First-principles data

| crystal | space group | functional | average volume per atom [Å³/atom] | experiment |
|---|---|---|---|---|
| WMo2S6 | P-6m2 | r²SCAN+rVV10 | 18.6 | - |
| F2 Mn1 S6 | C2/m | r²SCAN+rVV10 | 18.5 | - |
| β-magnesium silicide | - | r2SCAN | 21.2 | volume 21.34 Å³/atom (diffraction) |
| Ge1 Li2 O5 Ti1 | P4/nmm | r2SCAN | 10.7 | - |
| Gd2V2O7 | P-1 | r²SCAN+U | 13.0 | - |
| Ce1 S3 Sc1 | Pnma | r2SCAN | 22.5 | - |
| Mn1 Nb1 O6 Sr2 | C2/m | r²SCAN+U | 12.6 | - |
| Bi1 Ni2 O6 Y1 | R3 | r²SCAN+U | 12.0 | - |
| barium iridate (BaIrO₃) | C2/c | r2SCAN | 13.7 | BaIrO3 (Pm-3m): volume 13.79 Å³/atom (diffraction) |
| O4 Rh1 Ta1 | I4₁md | r2SCAN | 11.2 | - |
| Br10 Rh1 Tb6 | P1̄ | r²SCAN+rVV10 | 30.8 | - |
| Ba2As | I4/mmm | r²SCAN+rVV10 | 37.0 | volume 38.07 Å³/atom (diffraction) |
| Cd1 Cs1 Tb1 Te3 | Cmcm | r²SCAN+rVV10 | 37.0 | volume 37.03 Å³/atom (293 K, diffraction) |
| Ta2PdSe2S4 | C2/m | r²SCAN+rVV10 | 20.4 | - |
| Cd3 S1 Te2 | P3m1 | r²SCAN+rVV10 | 31.2 | - |
| Mn2 P1 S6 | P3̄1m | r²SCAN+rVV10 | 18.0 | - |